Simulation summary

crystal; symmetry; system; method; remark; E_f [eV atom⁻¹]; experiment
CoPtNi; P3m1; -; MACE-MPA-0 (machine-learned potential); -; 0.0; -
magnesium cadmium zinc sulfide MgCd2ZnS4; R3m, rhombohedral; -; LAK; doubtful: it includes the strain energy of another functional's geometry; -1.1; -
BIn5N6; P31m, trigonal; -; r²SCAN; -; -0.1; -
FeMn2Ni intermetallic; P4/mmm, tetragonal; -; GGA-PBE; "not the ground state; doubtful"; 0.0; -
potassium yttrium copper oxide KYCu2O4; Amm2, orthorhombic; -; GGA-PBE; doubtful: it includes the strain energy of another functional's geometry; -1.5; -
lead lanthanum scandium oxide PbLaScO4; I4mm, tetragonal; -; GGA-PBEsol; -; -2.8; -
hafnium zirconium niobium nitride HfZrNbN3; P3m1, trigonal; -; PET-OMat-S (machine-learned potential); -; -1.5; -
CdK2O6Se2; R-3m, rhombohedral; -; PBE+D3(BJ); doubtful: it includes the strain energy of another functional's geometry; -1.3; -
potassium nickel vanadium fluoride KNiVF6; Imma, orthorhombic; -; PBE+U; -; -2.9; -
TiAl intermetallic; P-6m2, hexagonal; -; LAK; -; -0.3; TiAl (P4/mmm): formation enthalpy -0.377 eV per atom
SSeTi; -; atomically thin sheet; PET-MAD-S 1.6 (machine-learned potential); -; -1.4; -
indium gallium aluminum nitride InGaAl2N4; Pm, monoclinic; -; MACE-MPA-0 (machine-learned potential); -; -0.8; -
C5Si4Ti; R3m, rhombohedral; -; GGA-PBE; -; -0.2; -
Al4SSe2Te; P31m, trigonal; -; MACE-MPA-0+D3(BJ) (machine-learned potential); -; -0.6; -
cubic Ag2O; -; -; MACE-MPA-0 (machine-learned potential); -; -0.2; formation enthalpy -31 kJ/mol (cubic, 298 K)
SSb8Se3; P3m1, trigonal; -; PBE+D3(BJ); -; -0.1; -
titanium oxide TiO2; P3_221, trigonal; -; r²SCAN; doubtful: it includes the strain energy of another functional's geometry; -3.2; TiO2 (phase not stated): formation enthalpy -944.7 kJ/mol (298 K)
HfPt3SSe7; Pm; -; GGA-PBE; doubtful: it includes the strain energy of another functional's geometry; -0.6; -
Co4CrO8Sb; C2/m, monoclinic; -; PBE+U; -; -1.7; -
niobium iron nickel sulfide Nb2FeNiS2; Pm, monoclinic; -; GGA-PBE; doubtful; -0.4; -
silver manganese oxide Ag5MnO4; Pmn2_1, orthorhombic; -; PBE+U; -; -0.6; -
S2Se2SnZr; P-3m1, trigonal; -; r²SCAN; doubtful: it includes the strain energy of another functional's geometry; -1.0; -
rubidium indium bromide RbInBr4; P2_1/c, monoclinic; -; PET-OMat-S (machine-learned potential); -; -1.3; -
O2Si; C2, monoclinic; -; GGA-PBE; doubtful: it includes the strain energy of another functional's geometry; -2.8; O2Si (cristobalite): formation enthalpy -909.5 kJ/mol (298 K, marked uncertain)
lithium silver fluoride Li3AgF4; R-3m, rhombohedral; -; GGA-PBEsol; -; -2.4; -
WMn intermetallic; Pm-3m, cubic; -; GGA-PBEsol; not the ground state; 0.1; -
CdSSeTe2Zn3; Cm, monoclinic; -; PET-OMat-S (machine-learned potential); -; -0.6; -
spinel Ge3N4; -; -; WC; doubtful: it includes the strain energy of another functional's geometry; -0.1; Ge3N4 (phase not stated): formation enthalpy -15.1 kcal/mol (298 K)
GeHf5N8; F-43m, cubic; -; MACE-MPA-0 (machine-learned potential); -; -1.4; -
calcium ruthenium oxide CaRuO3; Imma, orthorhombic; -; GGA-PBE; doubtful: it includes the strain energy of another functional's geometry; -1.9; -
zirconium niobium oxide Zr3NbO8; Pmm2, orthorhombic; -; SevenNet-0 (machine-learned potential); -; -3.1; -
Ga3TeSe2; Cm; -; PBE+D3(BJ); -; -0.5; -